| crystal | space group | system | experiment | method | computed band gap [eV] |
|---|---|---|---|---|---|
| tantalum oxide (Ta₂O₅) | Pmmn | - | Ta2O5 (phase not stated): band gap 4.0 eV | BLYP | 2.47 |
| PtSi₄C₄Sn | P3m1 | - | - | HSE12s+SOC | 0.00 |
| indium aluminum phosphide (InAlP₂) | R3m | under biaxial strain of +2% in the (112̄0) plane | Al0.5In0.5P (alloy, F-43m): smallest direct gap 2.69 eV (film, 5 K) | r2SCAN+D4 | 1.46 |
| iridium nickel silicide (IrNiSi) | P4₂/mmc | - | - | HSE | 0.00 |
| intermetallic VNi₂Zn | P4/mmm | - | - | HSE03 | 0.00 |
| tantalum selenide (TaSe₂) | R3̄m | - | TaSe2 (phase not stated): band gap 0 eV (a metal, no gap) | HSEsol | 0.00 |
| AgCd2AlTe4 | I-42m | at 1.5 GPa | - | Hartree-Fock | 7.63 |
| Ti4Cu | I4/m | - | - | HSE | 0.00 |